Calculated properties

We ran PBE+D3(BJ) on δ-CdI2O6 and found that its lattice constant a is 5.620 Å, its lattice constant b is 5.831 Å, its unit-cell edge length c is 17.33 Å, its theoretical density is 5.407 g/cm³, its nearest-neighbor distance averaged over all atoms is 1.905 Å and its average interlayer spacing is 8.664 Å. When it is measured, a = 5.588 Å (single crystal, 298 K, single-crystal X-ray diffraction, on the paper's own axes). When CdI2O6 (phase not stated) is measured, the density is 6.43 g/cm³ (298 K).

We ran HSE06@PBE on the ordered NaCl0.5Br0.5(11-20) surface (R-3m) (15.9 Å thick film) and found that its calculated minimum vertical band gap is 5.284 eV.

We ran EAM (force field) on CoPtNi (I4mm) and found that its VRH shear modulus G is 56.43 GPa, its VRH-averaged elastic modulus E is 154.2 GPa, its C11 is 291.0 GPa, its C12 is 138.9 GPa, its C13 is 175.2 GPa and its C33 is 197.9 GPa.

We ran GGA-PBE on the alpha-Ta(110) surface (13.9 Å thick film) (remark: doubtful: it includes the strain energy of another functional's geometry) and found that its γ_surf is 2.36 J/m^2. Measurements on Ta (Im-3m) find a mean surface energy of 2.5 J/m² (solid at melting point).

When Ti4Co7Ge6 (Im-3m) is calculated with LDA, the lattice constant a is 7.488 Å.

When ordered Mg0.5Cd0.5Se (P63mc) is calculated with GGA-PBE, the lattice constant a is 4.316 Å, the unit-cell edge length c is 14.06 Å, the theoretical density is 4.314 g/cm³, the nearest-neighbor distance averaged over all atoms is 2.620 Å and the minimum distance between any two atoms is 2.599 Å.

When the Sc2Ni2Sn(100) surface (P4/mbm) (3.5 Å thick film) is calculated with GGA-PBEsol, the γ_surf is 1.62 J/m^2.

When the corundum-type In2O3(0001) surface (R-3c) (4.8 Å thick film) is calculated with PBEsol+D3, the ionization potential is 5.80 eV. Experiment gives In2O3 (Ia-3) an ionisation energy of 8.15 eV.

We ran PBE+D3(BJ) on Bi2SbAsSe3Te3 (Pm) and found that its ΔE_mix vs. Pm Bi2Sb2Se3Te3 and Pm Bi2As2Se3Te3 is -8.226 meV per atom.

When the HfMo(010) surface (Cmmm) (14.7 Å thick film) is calculated with rev-vdW-DF2, the WF is 4.16 eV.

We ran GGA-PBEsol on the WAl12(001) surface (Im-3) (11.3 Å thick film) and found that its DOS near EF (about ±0.2 eV) is 0.398 states/eV per atom.

When hcp Zn is calculated with PET-OMat-S (machine-learned potential), the average volume per atom is 15.1 Å^3/atom. In the lab, it shows a volume of 15.21 Å³/atom (diffraction).

When zinc-blende Si0.5Ge0.5 is calculated with HSE, the calculated band-gap energy is 1.11 eV. In the lab, Si0.5Ge0.5 (alloy, amorphous) shows an optical gap of 1.43 eV (film, hydrogenated a-Si,Ge:H, about 50 at.% Ge, magnetron sputtered, Tauc plot).

When the neutral O vacancy (V_O) (site 3 of 5) in Sc2TiSiO7 (Cm) (pure-element reservoirs, 33-atom supercell) is calculated with GGA-PBEsol (remark: doubtful: it includes the strain energy of another functional's geometry), the E_form is 5.62 eV.

When the chalcopyrite MgGeP2(110) surface (4.1 Å thick film) is calculated with GGA-PBEsol, the ionization potential is 5.64 eV.

We ran PBE+D3(BJ) on a Sb dopant on a S site (Sb_S) (site 6 of 8) in W2MoVS8 (P3m1) (doped with 12.5% antimony) and found that its lattice constant a is 3.144 Å, its unit-cell edge length c is 24.77 Å, its mean dopant–neighbour distance over the 3 closest atoms is 2.896 Å and its change in average atomic volume is 3.191 %.

When ordered Sn0.125Si0.375Ge0.5 (P-43m) is calculated with SevenNet-0 (machine-learned potential), the ΔE_mix vs. F-43m SiGe and F-43m SnGe is 13.93 meV per atom.

We ran PBE+D3(BJ)+U on Li2ZnCdAs2 (P-4m2) and found that its ΔE_mix vs. F-43m LiCdAs and F-43m LiZnAs is 7.348 meV per atom.

When the Sn3Te2(010) surface (P21/m) (4.0 Å thick film) is calculated with GGA-PBE, the γ_surf is 0.14 J/m^2.

We ran GGA-PBEsol on the (10-10) surface of Ti3Nb3Bi2 (R32) (4.3 Å film) and found that its DOS near EF (about ±0.2 eV) is 1.132 states/eV per atom.

When AgCuAu2Sn2 (Cmcm) is calculated with GGA-PBE, the DOS near EF (about ±0.4 eV) is 0.338 states/eV per atom.

We ran rev-vdW-DF2 on a Ta dopant on a Nb site (Ta_Nb) (next to 3 S and 3 Se) in NbMoSSe3 (P3m1) (doped with 25% tantalum) and found that its DOS near EF (about ±0.4 eV) is 0.369 states/eV per atom.

We ran GGA-PBEsol on a freestanding sheet of AlB2N3 and found that its average in-plane Young's modulus of the sheet is 184.9 N/m.

We ran GGA-PBEsol on a neutral Ru-on-Al antisite defect (Ru_Al) in RuCuAl4 (P4/mmm) (24-atom supercell) and found that its mean radial displacement of the defect's first coordination shell (positive outward) is -0.164 Å and its maximum change in position of a host atom is 0.561 Å.

When the (010) surface of Sc3Al2N5 (Immm) (6.6 Å film) is calculated with WC (remark: doubtful: it includes the strain energy of another functional's geometry), the γ_surf is 1.34 J/m^2.

When a neutral Zr-on-Zn antisite defect (Zr_Zn) in ZnZrO3 (R3c) (40-atom supercell) is calculated with PBE0@PBE, the calculated largest eigenvalue gap in the neighborhood of the Fermi level is 5.239 eV and the calculated highest occupied to lowest unoccupied eigenvalue gap is 1.224 eV.

We ran GGA-PBEsol on Zr substituting for Hf (next to 1 C and 5 N) in Hf4CN3 (C2/m) (12.5% Zr) and found that its DOS near EF (about ±0.4 eV) is 0.266 states/eV per atom.

We ran r2SCAN+D3(BJ) on a sheet of Hf3S5Se (R3) (1 layer) and found that its cleaving energy is 0.32 J/m^2.

We ran MACE-MPA-0+D3(BJ) (machine-learned potential) on Li4InGa3Se8 (R3m) and found that its θD from elastic constants is 209.0 K.

When Hf5ScFeSb2 (Amm2) is calculated with MACE-MPA-0 (machine-learned potential), the average volume per atom is 20.7 Å^3/atom.

When Cd3ZnSe2Te2 (Cmm2) is calculated with GGA-PBEsol, the lattice constant a is 8.714 Å, the lattice constant b is 8.778 Å, the unit-cell edge length c is 6.160 Å, the theoretical density is 5.750 g/cm³, the nearest-neighbor distance averaged over all atoms is 2.584 Å and the average distance from Se to its 4 nearest neighbors is 2.614 Å.

When Cd2ZnSeTe2 (Imm2) is calculated with SevenNet-0 (machine-learned potential), the average volume per atom is 31.8 Å^3/atom.